First-principles data

Q: What does hybrid DFT (HSE06) give for cubic LuNi6Se8 (Fm-3m, cubic)?
A: The mean atomic volume is 24.1 Å³ per atom.

Q: What does DFT (r2SCAN) give for hexagonal CrPV (P-62m, hexagonal) (lattice fixed to that of TiCrP)?
A: The electronic DOS in a window of about ±0.2 eV centered on the Fermi energy is 0.911 states/eV per atom.

Q: What does rev-vdW-DF2 give for CuSn3O4 (P4mm)?
A: The electronic DOS in a window of about ±0.2 eV centered on the Fermi energy is 0.223 states/eV per atom.

Task: estimate the DFT (r2SCAN) result for orthorhombic Pt2SrZn3 (Cmcm, orthorhombic).
Answer: E_form -0.67 eV per atom

Q: What does hybrid DFT (HSE06) give for triclinic Ge4P4Ru (P1, triclinic) (under uniaxial strain of -2.25% in the [100] direction) (remark: doubtful: the k-points may have missed a band edge, or a crossing of bands)?
A: The calculated energy band gap is 1.83 eV.

Q: What does DFT (r2SCAN) give for Y3AuZn2Al3 (P-62m)?
A: The E_form is -0.66 eV per atom.

Q: What does OFR2 give for monoclinic C3H6Se (P21/c, monoclinic)?
A: The calculated energy band gap is 3.30 eV.

Q: What does HSE06+D3(BJ) give for monoclinic F3Kr (P21/c, monoclinic)?
A: The calculated energy band gap is 4.90 eV.

Task: estimate the DFT (r2SCAN) result for TaNi7 (Fm-3m) (on the lattice of CrNi7).
Answer: electronic DOS in a window of about ±0.2 eV centered on the Fermi energy 0.841 states/eV per atom, spin polarization around the Fermi energy -68.74 % and maximum local spin moment 0.928 Bohr magnetons

Q: What does DFT (r2SCAN) give for CuC2N3 (Cmcm) (remark: doubtful: it includes the strain energy of another functional's geometry)?
A: The E_form is 0.31 eV per atom.

Q: What does PET-OMat-S (machine-learned potential) give for RuCu3Ga5 (I-4m2)?
A: The Voigt–Reuss–Hill shear modulus is 21.49 GPa, the E_VRH is 59.85 GPa, the single-crystal elastic constant C11 is 108.5 GPa, the single-crystal elastic constant C12 is 89.65 GPa, the single-crystal elastic constant C13 is 80.62 GPa and the single-crystal elastic constant C33 is 117.5 GPa.

Task: estimate the DFT (PBEsol) result for orthorhombic Cu3Pd4Pt (Pmmm, orthorhombic).
Answer: E_form -0.07 eV per atom

Q: What does HSE06+D3 give for orthorhombic CO2 (Pbcn, orthorhombic)?
A: The crystal density is 1.576 g/cm3, the ⟨d_NN⟩ is 1.162 Å, the unit cell dimension c is 5.948 Å and the minimum pair distance r_min around C sites is 1.162 Å.
Experimentally, CO2 (solid, Pa-3) has a density of 1.562 g/cm³ (194.65 K, dry ice).

Q: What does hybrid DFT (HSE06) give for tetragonal KNaSe (P4/nmm, tetragonal)?
A: The calculated energy band gap is 3.01 eV.

Q: What does PET-OMat-S (machine-learned potential) give for rhombohedral Au4W (R-3m, rhombohedral)?
A: The E_form is 0.16 eV per atom.

Task: estimate the MACE-MPA-0+D3(BJ) (machine-learned potential) result for cubic GeHfIrMn (F-43m, cubic) (lattice fixed to that of TiMnIrGe).
Answer: longitudinal wave speed c_L in a polycrystal 5.280 km s⁻¹, transverse sound velocity v_t of the polycrystalline aggregate 2.651 km s⁻¹ and elastic-constant Debye temperature T_D 372.3 K

Task: estimate the MACE-MPA-0 (machine-learned potential) result for Ta8Ru3Zn (P4/mmm) (on the lattice of Zr8Ru3Zn).
Answer: Voigt–Reuss–Hill shear modulus 17.56 GPa, E_VRH 40.09 GPa, single-crystal elastic constant C11 74.19 GPa, single-crystal elastic constant C12 27.63 GPa, single-crystal elastic constant C13 13.30 GPa and single-crystal elastic constant C33 8.48 GPa

Q: What does MS-B86bl give for tetragonal RhY3Zn2 (P4/mmm, tetragonal)?
A: The E_form is -0.53 eV per atom.

Task: estimate the hybrid DFT (HSE06) result for rhombohedral CNNaO (R3m, rhombohedral).
Answer: unit cell dimension a 3.650 Å, unit cell dimension c 15.06 Å, crystal density 1.863 g/cm3 and ⟨d_NN⟩ 1.506 Å
Measurements on it find a = 3.576, c = 15.1 Å and a density of 1.937 g/cm³ (F5_1 type).

Q: What does DFT (r2SCAN) give for orthorhombic Ag2CaS4Si (Pmn21, orthorhombic) (-1.5% isotropic strain within the (001) plane)?
A: The calculated minimum direct energy gap is 2.519 eV.

Q: What does DFT (PBEsol) give for tetragonal ordered In0.75Ga0.25N (I-42m, tetragonal)?
A: The single-crystal elastic constant C44 is 93.19 GPa, the polycrystalline Poisson's ratio ν (Hill average) is 0.313, the empirical Vickers hardness estimate is 9.446 GPa, the longitudinal wave speed c_L in a polycrystal is 5.812 km s⁻¹, the transverse sound velocity v_t of the polycrystalline aggregate is 3.034 km s⁻¹ and the elastic-constant Debye temperature T_D is 415.8 K.

Task: estimate the MS-PBEl result for Cr3Ni (Pm-3n).
Answer: mean atomic volume 11.0 Å³ per atom

Task: estimate the r²SCAN+D3(BJ) result for 6R-S2Ta (R3m, rhombohedral) (under uniaxial strain of -1.6% in the [1-100] direction).
Answer: mean atomic volume 19.0 Å³ per atom
In the lab, unstrained S2Ta (Fmm2) shows a volume of 35.06 Å³/atom (diffraction).

Task: estimate the DFT (PBEsol) result for tetragonal Au5PbZn4 (P4/mmm, tetragonal) (lattice fixed to that of Au5Zn4Ge).
Answer: calculated energy band gap 0.00 eV